Computed values

orthorhombic In$_5$Ag$_4$Sr$_2$ (Immm, no. 71) / r2SCAN meta-GGA / Ag 4d PDOS per atom integrated over occupied states: 9.8 / centre of gravity of the occupied Ag 4d states with respect to the Fermi energy: -5.11 eV / In 5s PDOS per atom integrated over occupied states: 1.3 / centre of gravity of the occupied In 5s states with respect to the Fermi energy: -5.46 eV / In 5p PDOS per atom integrated over occupied states: 2.5 / centre of gravity of the occupied In 5p states with respect to the Fermi energy: -2.58 eV
tetragonal Cu$_2$YbGe$_2$ (I4/mmm, no. 139) / r2SCAN meta-GGA / real part of the dielectric function at 633 nm: 0.43 / imaginary part of the dielectric function at 633 nm: 12
La5Zn5Ga2 (C2/m) / r2SCAN meta-GGA / imaginary part of the interband dielectric function at 3 eV: 8.5 / imaginary part of the interband dielectric function at 5 eV: 8.4
orthorhombic Sn$_6$Ni$_6$La (Immm, no. 71) / r2SCAN meta-GGA / imaginary part of the interband dielectric function at 0.5 eV: 63 / imaginary part of the interband dielectric function at 0.75 eV: 39 / imaginary part of the interband dielectric function at 1 eV: 38 / imaginary part of the interband dielectric function at 1.25 eV: 27 / imaginary part of the interband dielectric function at 1.5 eV: 21 / imaginary part of the interband dielectric function at 2 eV: 19
RbYVCl6 (P-31c) / r²SCAN + spin-orbit coupling / vanadium orbital moment m$_{orb}$ for S ∥ c: -0.024 μB / μ$_{orb}$ of V (spins ∥ [1 −1 0]): -0.024 μB
rhombohedral VMg$_3$Br$_8$ (R-3m, no. 166) / r²SCAN+U+rVV10 shifted to the HSE06 gap / n$_∞$: 1.84 / electronic dielectric constant: 3.39 / 589 nm refractive index: 1.87 / long-wavelength Δn: 0.033 / birefringence (λ = 589 nm): 0.037 / reciprocal dispersive power: 40
monoclinic FrCOF$_3$ (P2$_1$/c, no. 14) / r2SCAN meta-GGA / average Fr Bader charge: 0.96 e / average C Bader charge: 2.43 e / average O Bader charge: -1.35 e / average F Bader charge: -0.68 e
tetragonal Rb2TeI6 (P4/mnc) / r²SCAN+rVV10 / computed energy band gap: 1.63 eV; vs lab value: optical gap = 1.46 eV (300 K, diffuse reflectance)
C₃H₇CdNO₆ (Pna2₁, no. 33) / r²SCAN+rVV10 / DOS effective mass m$_d$* of the conduction band: 13 m₀ / effective DOS N$_c$ (T = 300 K): 1.1e+21 cm⁻³ / energy difference between the first and second conduction bands: 0.00 eV / hole effective mass m$_h$*: 31 m₀ / hole DOS effective mass: 19 m₀ / effective density of states in the valence band at room temperature: 2.1e+21 cm⁻³
orthorhombic FeScSi$_2$ (Cmce, no. 64) / r2SCAN meta-GGA / 44 component of the elastic stiffness tensor in Voigt notation: 105 GPa / 55 component of the elastic stiffness tensor in Voigt notation: 92.6 GPa / 66 component of the elastic stiffness tensor in Voigt notation: 77.9 GPa
tetragonal Bi$_4$InAu$_3$Ba$_2$ (P-4m2, no. 115) / r²SCAN+rVV10 / formation enthalpy: -0.52 eV per atom
tetragonal CoTbSi (P4/nmm, no. 129) / r2SCAN meta-GGA / net magnetic moment excluding 4f moments: 0.00 μB per formula unit
orthorhombic Ag$_8$GeTe$_6$ (Pmn2$_1$, no. 31) / r²SCAN+rVV10 shifted to the HSE06 gap / n$_∞$: 3.31 / electronic dielectric constant: 10.9 / 589 nm refractive index: 3.84 / long-wavelength Δn: 0.085 / birefringence (λ = 589 nm): 0.044 / lowest photon energy with direct absorption coefficient α$_{dir}$ ≥ 1 μm⁻¹: 1.15 eV
orthorhombic OsLuB$_2$ (Pnma, no. 62) / r2SCAN meta-GGA / average Lu Bader charge: 1.65 e / average Os Bader charge: -0.58 e / average B Bader charge: -0.54 e
tetragonal NiMgO$_2$ (P4/mmm, no. 123) / r²SCAN+U / largest sphere-integrated spin magnetisation: 1.65 μB
rhombohedral Ir$_3$NpCs$_2$O$_{12}$ (R-3m, no. 166) / r2SCAN meta-GGA / atomic volume: 15.4 Å3/atom
triclinic C$_9$H$_{14}$CuF$_3$O$_3$S (P-1, no. 2) / r²SCAN+rVV10 / average atomic basin volume of copper from Bader analysis: 13.3 Å³ / average atomic basin volume of hydrogen from Bader analysis: 6.6 Å³ / average atomic basin volume of carbon from Bader analysis: 7.9 Å³ / average atomic basin volume of oxygen from Bader analysis: 16.3 Å³ / average atomic basin volume of sulfur from Bader analysis: 4.9 Å³ / average atomic basin volume of fluorine from Bader analysis: 15.2 Å³
orthorhombic Cr$_3$B$_4$ (Immm, no. 71) / r2SCAN meta-GGA / K$_0$: 215 GPa
cubic Ga$_2$Cu$_3$CaSb$_2$O$_{12}$ (Pn-3, no. 201) / r2SCAN meta-GGA / CBM effective mass: 9.80 m₀
monoclinic TaMn$_2$S$_6$ (C2/m, no. 12) / r²SCAN+rVV10 / formation enthalpy: -0.91 eV per atom
rhombohedral IrY$_8$Ge$_3$Te$_4$ (R-3m, no. 166) / r²SCAN+rVV10 / computed fundamental gap including spin–orbit effects: 0.00 eV
HfZr3Ge2C2 (P3m1) / r2SCAN meta-GGA / density of states at the Fermi level with spin-orbit coupling: 0.38 per eV per atom
tetragonal CaAtF (P4/nmm, no. 129) / r²SCAN+rVV10 / formation enthalpy: -2.94 eV per atom
trigonal Zn$_2$Pt$_2$ZrSr (P-3m1, no. 164) / r2SCAN meta-GGA / average atomic basin volume of strontium from Bader analysis: 20.1 Å³ / average atomic basin volume of zirconium from Bader analysis: 13.8 Å³ / average atomic basin volume of platinum from Bader analysis: 28.5 Å³ / average atomic basin volume of zinc from Bader analysis: 16.7 Å³